{"compound": "MoW3Se8", "space_group": "P-6m2", "system": "+1% (0001) biaxial strain", "method": "PET-OMat-S+D3(BJ) (machine-learned potential)", "energy relative to the unstrained cell [meV/atom]": 2.653, "mean in-plane stress, positive in tension [GPa]": 2.114}
{"compound": "CoSO4", "space_group": "Cmcm", "system": "at 4.5 GPa", "method": "DFT-PBE", "volume [Å³/atom]": 10.9, "measured": "CoSO4 (Pnma) at ambient pressure: volume 11.45 Å³/atom (diffraction)"}
{"compound": "Cd3SSeTe", "space_group": "P3m1", "method": "DFT-PBEsol", "elastic constant C44 [GPa]": 12.51, "Poisson's ratio (Hill average)": 0.366, "longitudinal speed of sound in a polycrystal [km/s]": 3.545, "transverse speed of sound in a polycrystal [km/s]": 1.630, "elastic Debye temperature [K]": 178.1}
{"compound": "Al2In2Ca", "space_group": "Imm2", "system": "lattice parameters set to BaIn2Al2 values", "method": "DFT-PBEsol", "density of states within about 0.2 eV of the Fermi level [states/eV per atom]": 0.297}
{"compound": "ZnPbNCl", "space_group": "P3m1", "method": "PBE+D3(BJ)", "volume [Å³/atom]": 22.6}
{"compound": "C15 yttrium dialuminide", "system": "lattice parameters set to LuAl2 values", "method": "DFT-PBEsol", "density of states within about 0.2 eV of the Fermi level [states/eV per atom]": 0.652}
{"compound": "GaAlBi2", "space_group": "R3m", "system": "on the lattice of GaAlSb2", "method": "DFT-PBEsol", "bulk modulus [GPa]": 66}
{"compound": "W2Zr", "space_group": "Fd-3m", "system": "-2.4% (001) biaxial strain", "method": "PW91", "remark": "without LO-TO splitting", "highest zone-center phonon frequency [cm-1]": 266}
{"compound": "NiFeB2", "space_group": "Amm2", "system": "-0.75% [100] uniaxial strain", "method": "DFT-PBE", "volume [Å³/atom]": 8.0}
{"compound": "Pt4TiBa", "space_group": "F-43m", "method": "DFT-PBE", "remark": "doubtful: it includes the strain energy of another functional's geometry", "formation energy [eV/atom]": -0.38}
{"compound": "ZrGe3O8", "space_group": "Pmmm", "method": "HSE06@PBE", "theoretical band gap [eV]": 2.96}
{"compound": "TiZrS4", "space_group": "P-3m1", "method": "SevenNet-l3i5+D3(BJ) (machine-learned potential)", "shear modulus (Hill average) [GPa]": 29.43, "Young's modulus (Hill average) [GPa]": 71.43, "elastic constant C11 [GPa]": 130.4, "elastic constant C12 [GPa]": 30.06, "elastic constant C13 [GPa]": 11.68, "elastic constant C33 [GPa]": 50.78}
{"compound": "TiNbSe3Te", "space_group": "P3m1", "system": "-0.75% (0001) biaxial strain", "method": "r²SCAN+rVV10", "energy relative to the unstrained cell [meV/atom]": 1.622, "mean in-plane stress, positive in tension [GPa]": -1.318}
{"compound": "VYTe4", "space_group": "P-6m2", "system": "under 1.5 GPa pressure", "method": "DFT-PBE", "net magnetic moment [μB/atom]": 0.17}
{"compound": "Nb3TaN4", "space_group": "P3m1", "method": "DFT-PBEsol", "volume [Å³/atom]": 12.8}
{"compound": "InHF2", "space_group": "P4/mmm", "system": "-1.6% (001) biaxial strain", "method": "DFT-PBE", "theoretical band gap [eV]": 1.22}
{"compound": "SnAg2Br6", "space_group": "Fm-3m", "method": "PBE+rVV10L", "remark": "doubtful", "hole mass (harmonic mean over directions) [m_e]": 1.056}
{"compound": "MoVSe4", "space_group": "P-6m2", "method": "DFT-PBE", "remark": "doubtful: it includes the strain energy of another functional's geometry", "formation energy [eV/atom]": -0.66}
{"compound": "zinc silicon nitride", "space_group": "P3m1", "system": "+1.2% (0001) biaxial strain", "method": "PBE0@PBE", "theoretical smallest direct gap [eV]": 2.822}
{"compound": "NbKH3", "space_group": "Pm-3m", "system": "+2% biaxial strain parallel to (111), zero out-of-plane strain", "method": "DFT-PBE", "mean distance to the nearest neighbour [Å]": 2.182, "shortest distance from H to its first shell of neighbours [Å]": 2.019, "longest distance from H to its first shell of neighbours [Å]": 2.019}
{"compound": "TaY2SbO8", "space_group": "Cm", "method": "DFT-r2SCAN", "theoretical smallest direct gap [eV]": 4.215}
{"compound": "tetragonal strontium titanate", "method": "DFT-PBE", "volume [Å³/atom]": 12.2, "measured": "volume 11.84 Å³/atom (diffraction)"}
{"compound": "Zr2Ge2PCl", "space_group": "P4mm", "method": "DFT-r2SCAN", "remark": "doubtful: it includes the strain energy of another functional's geometry", "formation energy [eV/atom]": -1.00}
{"compound": "ZnMg3O4", "space_group": "Pmm2", "system": "+1.5% biaxial strain parallel to (010), zero out-of-plane strain", "method": "DFT-PBEsol", "lowest optical phonon at the zone centre (negative if imaginary) [cm⁻¹]": 96.99, "mean electronic relative permittivity": 3.433, "long-wavelength refractive index (mean over directions)": 1.853}